Computed values

## ZrSe$_2$ (P2$_1$/c), niobium substituting for zirconium, 25% Nb doping
AM05 results
remark: doubtful: the moment doesn't fit the electron count, so bands are partly filled on this k-mesh
cell spin magnetic moment: 0.810 μ_B
maximum local spin moment: 0.546 μ_B

## HfTaC$_2$ (R-3m), neutral tantalum vacancy, simulation box of 32 atoms
r²SCAN results
D(E) averaged from about 0.4 eV below to about 0.4 eV above E$_F$: 0.192 states/eV per atom

## CuZr (R-3m)
SevenNet-0 (machine-learned potential) results
mean atomic volume: 17.5 Å³/atom

## Li$_2$CuMoWO$_8$ (P1)
PBE+U results
maximum local spin moment: 0.713 μ_B

## Ru$_2$PAs (Pmc2$_1$), (010) surface plane, 13.0 Å slab
MACE-MPA-0 (machine-learned potential) results
γ$_{surf}$: 1.76 J/m^2

## ZrSnGeSiO$_8$ (Pm)
SevenNet-0 (machine-learned potential) results
B$_0$: 212 GPa

## SnO$_2$ (P6$_3$mc), 2D form, thickness 1 layer
LDA results
theoretical min. direct gap: 3.438 eV
observed: SnO2 (P42/mnm): band gap 3.5 eV (n-type electrode)

## RhAsI, 2D form
GGA-PBEsol results
workfunction: 4.60 eV

## TiMoCN (P3m1), neutral N vacancy (next to 6 Mo), 32-atom cell, from the pure elements
GGA-PBEsol results
formation enthalpy: 2.95 eV

## CdGeI$_4$ (Pm), 2D form, 3 layers thick
PBE+D3(BJ) results
EA: 3.96 eV

## CdCl$_2$ (P-4m2), 2D form, 2 layers thick
LDA results
theoretical band gap E$_g$: 3.03 eV
observed: bulk CdCl2 (R-3m): band gap 6.4 eV (single crystal, near-normal-incidence reflectance)

## InGaNAs (P3m1)
r²SCAN results
D(E) averaged from about 0.2 eV below to about 0.2 eV above E$_F$: 0.084 states/eV per atom